Calculated properties

DFT-PBEsol run on monoclinic BaAgInP2 (space group C2/m), (001) facet, 9.1 Å thick finished: conduction band minimum below the vacuum level = 2.61 eV
DFT (LDA) run on CsRbH2Cl4 (space group I422), (100) surface, 14.3 Å film (remark: doubtful: it includes the strain energy of another functional's geometry) finished: surface energy γ = 0.18 J/m^2
DFT-PBEsol run on tetragonal ordered Mg0.2Cd0.8O (space group I-4), (100) facet, 15.7 Å thick finished: IP = 5.74 eV
DFT-r2SCAN run on trigonal YSc2N3 (space group P-3m1), point defect Sc(Y)^0, 24 atoms per supercell, pure elements as reference finished: energy of formation = -0.42 eV
DFT-HSE06 run on Y2S2Se (space group Immm), P substituting for S, 1 in 14 (remark: doubtful: it includes the strain energy of another functional's geometry) finished: substitution energy = 3.38 eV
DFT-HSE06 run on Mn2CoO6, point defect Fe(Mn) in a sheet, sublattice concentration 1/8 finished: net spin magnetisation per cell = 27 μ_B, largest local spin magnetic moment μ_spin = 2.929 μ_B
DFT-PBEsol run on monoclinic Sc8AgGa2 (space group C2/m), point defect V(Sc)^0 (13-fold site), 33 atoms per supercell (remark: doubtful: a label or description may not fit the structure that was computed) finished: mean outward NN displacement Δr around the defect = -0.186 Å
DFT-HSE06 run on orthorhombic MgGeN2 (space group Pna21), point defect Si(Ge), sublattice concentration 1/8 finished: computed largest Eg near the Fermi energy = 4.399 eV, computed electronic gap between occupied and empty levels = 4.399 eV; vs experimental value: MgGeN2 (Pna21): band gap = 4.28 eV (film, optical transmittance)